Simulation summary

1. Cd2HgZn3Te6 (P3m1): HSE06@PBE calculated widest gap near the Fermi level 1.165 eV, calculated gap between filled and empty levels 1.165 eV
2. Al2O3 (R-3): HSE06@PBE calculated widest gap near the Fermi level 8.006 eV, calculated gap between filled and empty levels 8.006 eV; vs lab value: Al2O3 (sapphire, R-3c): band gap = 9.0 eV
3. GaAlN2 (P3m1), neutral Al-on-Ga antisite, under +0.5% of biaxial strain in the (0001) plane, 36-atom cell: PBEsol calculated widest gap near the Fermi level 2.927 eV, calculated gap between filled and empty levels 2.927 eV
4. titanium dioxide-II, neutral missing Ti atom, 24-atom cell: vdW-DF-cx calculated widest gap near the Fermi level 2.114 eV, calculated gap between filled and empty levels 0.000 eV; vs lab value: TiO2 (Pbcn): band gap = 3.18 eV (powder, nanostructure, valence-loss EELS and UV-VIS diffuse reflectance)
5. MgCd2Zn3O6 (Cm, no. 8), Cd-site Sn (site 2 of 2), 1 in 6: revPBE+D3(BJ) calculated widest gap near the Fermi level 0.537 eV, calculated gap between filled and empty levels 0.537 eV
6. ordered K1.5Na1.5BS3 (P-1, no. 2), S-site Se (site 2 of 3), 1 in 12: HSE06@PBE calculated widest gap near the Fermi level 3.670 eV, calculated gap between filled and empty levels 3.670 eV
7. germanium nitride (P31c, no. 159): PBEsol+D3(BJ) calculated widest gap near the Fermi level 2.425 eV, calculated gap between filled and empty levels 2.425 eV
8. CsCNS (Pnma, no. 62), C-site Ga, 1 in 8: PBEsol calculated widest gap near the Fermi level 2.420 eV, calculated gap between filled and empty levels 0.365 eV
9. Al2B3N5 (C2, no. 5), neutral missing N atom (site 2 of 3), 30-atom cell: PBE0@PBE calculated widest gap near the Fermi level 2.252 eV, calculated gap between filled and empty levels 1.863 eV, net spin moment of the cell 1 μB, largest spin moment on one atom 0.076 μB
10. Cd6Se5Te (R3, no. 146), Cd-site Hg (site 3 of 4), 1 in 12: r²SCAN calculated widest gap near the Fermi level 0.994 eV, calculated gap between filled and empty levels 0.994 eV
11. YH3O3 (P63, no. 173): LDA calculated widest gap near the Fermi level 3.927 eV, calculated gap between filled and empty levels 3.927 eV
12. ordered Hg0.25Zn0.75S (P-4m2, no. 115), Hg-site Cu, under +1.2% of biaxial strain in the (001) plane (on the ordered crystal's own axes), 1 in 4: HSE06 calculated widest gap near the Fermi level 1.926 eV, calculated gap between filled and empty levels 0.000 eV, largest spin moment on one atom 0.310 μB